PET-MAD-S 1.6 (machine-learned potential) run on trigonal NaAgF2 (P3m1, no. 156) (remark: without LO-TO splitting) finished: highest Γ-point phonon frequency = 379 cm-1
PET-OMAD-S (machine-learned potential) run on BaHg2As2 (I4/mmm) (remark: without LO-TO splitting) finished: highest Γ-point phonon frequency = 115 cm-1
DFT-PBE run on hexagonal-diamond germanium (P63/mmc, no. 194), (0001) biaxial strain, ε = +1.2% (remark: without LO-TO splitting) finished: highest Γ-point phonon frequency = 271 cm-1; vs measured: unstrained Ge (4-layer polytype, P63/mmc): highest zone-centre phonon 299 cm⁻¹ (powder, Raman)
MACE-MPA-0 (machine-learned potential) run on trigonal PbSi3C2Ge2 (P3m1, no. 156) (remark: without LO-TO splitting) finished: highest Γ-point phonon frequency = 738 cm-1
PET-OMAD-S (machine-learned potential) run on tetragonal niobium nitride (NbN) (I41md, no. 109) (remark: without LO-TO splitting) finished: highest Γ-point phonon frequency = 531 cm-1
PET-MAD-S 1.6 (machine-learned potential) run on rhombohedral Ge3Si (R-3m, no. 166), (0001) biaxial strain, ε = +1% (remark: without LO-TO splitting) finished: highest Γ-point phonon frequency = 462 cm-1
PET-OMat-S (machine-learned potential) run on rocksalt scandium arsenide (Fm-3m, no. 225), (001) biaxial strain, ε = +2% (remark: without LO-TO splitting) finished: highest Γ-point phonon frequency = 229 cm-1
PET-OMat-S (machine-learned potential) run on orthorhombic CoAg2Cu (Pmm2, no. 25) (remark: without LO-TO splitting) finished: highest Γ-point phonon frequency = 203 cm-1
PET-OMAD-S (machine-learned potential) run on SbNbS4 (Cmmm) (remark: without LO-TO splitting) finished: highest Γ-point phonon frequency = 359 cm-1
DFT-PBEsol run on orthorhombic W2O3S3 (Cmmm, no. 65) (remark: without LO-TO splitting) finished: highest Γ-point phonon frequency = 731 cm-1
PET-OMat-S (machine-learned potential) run on orthorhombic Pb2HgSe3 (Immm, no. 71) (remark: without LO-TO splitting) finished: highest Γ-point phonon frequency = 132 cm-1
PET-OMAD-S (machine-learned potential) run on CaCu5-type SrCu5 (P6/mmm) (remark: without LO-TO splitting) finished: highest Γ-point phonon frequency = 244 cm-1
DFT-PBEsol run on trigonal Mg2SSe (P3m1, no. 156), +2% uniaxial deformation along [0001], cell otherwise fixed (remark: without LO-TO splitting) finished: highest Γ-point phonon frequency = 321 cm-1
SevenNet-0 (machine-learned potential) run on Na4RuO4 (I4/m) (remark: without LO-TO splitting) finished: highest Γ-point phonon frequency = 583 cm-1
MACE-MPA-0 (machine-learned potential) run on hexagonal LaGaGe (P-6m2, no. 187) (remark: without LO-TO splitting) finished: highest Γ-point phonon frequency = 242 cm-1
PET-OMat-S (machine-learned potential) run on tetragonal Ba2PVO6 (P4/mmm, no. 123) (remark: without LO-TO splitting) finished: highest Γ-point phonon frequency = 891 cm-1
DFT-PBE run on rhombohedral LuGaAl2O6 (R3, no. 146) (remark: without LO-TO splitting) finished: highest Γ-point phonon frequency = 674 cm-1
DFT-PBE run on trigonal CdZrCSe (P3m1, no. 156) (remark: without LO-TO splitting) finished: highest Γ-point phonon frequency = 732 cm-1
PET-MAD-S 1.6 (machine-learned potential) run on trigonal MgCd2ZnS4 (P3m1, no. 156) (remark: without LO-TO splitting) finished: highest Γ-point phonon frequency = 382 cm-1
DFT-PBE run on tetragonal K2HgTiTe4 (I-42m, no. 121) (remark: without LO-TO splitting) finished: highest Γ-point phonon frequency = 254 cm-1
SevenNet-0 (machine-learned potential) run on cubic K2PbCuI6 (Fm-3m, no. 225) (remark: without LO-TO splitting) finished: highest Γ-point phonon frequency = 115 cm-1
MACE-MPA-0 (machine-learned potential) run on PbGe2Si3N8 (Pm) (remark: without LO-TO splitting) finished: highest Γ-point phonon frequency = 889 cm-1
MACE-MPA-0 (machine-learned potential) run on cubic tin nitride (Sn3N4) (I-43d, no. 220) (remark: without LO-TO splitting) finished: highest Γ-point phonon frequency = 655 cm-1
PET-OMat-S (machine-learned potential) run on cubic YVO3 (Pm-3m, no. 221) (remark: without LO-TO splitting) finished: highest Γ-point phonon frequency = 733 cm-1
PET-OMat-S (machine-learned potential) run on tetragonal aluminum niobate (AlNbO4) (P-4m2, no. 115) (remark: without LO-TO splitting) finished: highest Γ-point phonon frequency = 707 cm-1
DFT-PBEsol run on orthorhombic hafnium oxide (HfO2) (Pca21, no. 29), ε_[010] = +0.8%, uniaxial (remark: without LO-TO splitting) finished: highest Γ-point phonon frequency = 729 cm-1; vs measured: unstrained HfO2 (P21/c): highest zone-centre phonon 773 cm⁻¹ (Raman scattering)
PET-OMat-S (machine-learned potential) run on cubic cuprous oxide (Cu2O) (Pn-3m, no. 224) (remark: without LO-TO splitting) finished: highest Γ-point phonon frequency = 618 cm-1; vs measured: highest zone-centre phonon 605 cm⁻¹ (cuprite, single crystal, infrared reflectance with Kramers-Kronig transformation)
DFT-PBE run on tetragonal CdHgS2 (P-4m2, no. 115), (001) biaxial strain, ε = -0.75% (remark: without LO-TO splitting) finished: highest Γ-point phonon frequency = 267 cm-1
PET-OMat-S (machine-learned potential) run on LiAlS2 (P3m1), +1.5% biaxial strain in the (0001) plane (remark: without LO-TO splitting) finished: highest Γ-point phonon frequency = 555 cm-1
PET-OMAD-S+D3(BJ) (machine-learned potential) run on monoclinic AuAlCl2Br2 (Cm, no. 8) (remark: without LO-TO splitting) finished: highest Γ-point phonon frequency = 456 cm-1
MACE-MPA-0 (machine-learned potential) run on CdZn3O4 (Cm) (remark: without LO-TO splitting) finished: highest Γ-point phonon frequency = 530 cm-1
SevenNet-0 (machine-learned potential) run on cubic Cu4Zn4AsP3 (P-43m, no. 215) (remark: without LO-TO splitting) finished: highest Γ-point phonon frequency = 272 cm-1